Computed values

Compound  Symmetry  Method  Remark  Maximum zone-center phonon frequency (no LO-TO splitting) [cm-1]  measured
tetragonal CrSnIrO<sub>6</sub>  #102  r²SCAN+U  without LO-TO splitting  767  -
monoclinic Tl<sub>2</sub>PaBr<sub>6</sub>  #14  r²SCAN+rVV10  without LO-TO splitting  193  -
NASICON-type CaZr<sub>4</sub>(PO<sub>4</sub>)<sub>6</sub>  -  r²SCAN  without LO-TO splitting  1236  -
monoclinic BiP<sub>3</sub>O<sub>9</sub>  #14  r²SCAN  without LO-TO splitting  1317  -
hexagonal AlSe  #187  r²SCAN+rVV10  without LO-TO splitting  461  -
stannite Cu2ZnSiS4  I-42m  r²SCAN  without LO-TO splitting  501  -
6H-RbMgH<sub>3</sub>  -  r²SCAN  without LO-TO splitting  1332  -
cotunnite-type PbBr<sub>2</sub>  -  r²SCAN+rVV10  without LO-TO splitting  150  -
orthorhombic ErCoC<sub>2</sub>  #38  r²SCAN  without LO-TO splitting  1330  -
antiperovskite Ca<sub>3</sub>PN  #62  r²SCAN  without LO-TO splitting  503  -
orthorhombic SrLaAgS<sub>3</sub>  #62  r²SCAN+rVV10  without LO-TO splitting  290  -
rhombohedral Zr<sub>3</sub>Rh<sub>4</sub>  #148  r²SCAN  without LO-TO splitting  225  -
cubic CeIr<sub>2</sub>  #227  r²SCAN  has imaginary modes; without LO-TO splitting  217  -
tetragonal Zn<sub>4</sub>BeS<sub>5</sub>  #119  r²SCAN  without LO-TO splitting  564  -
trigonal PbThI<sub>6</sub>  #163  r²SCAN+rVV10  without LO-TO splitting  163  -
α-MnMoO<sub>4</sub>  #12  r²SCAN+U  without LO-TO splitting  951  highest zone-centre phonon 944 cm⁻¹ (powder, Raman spectroscopy)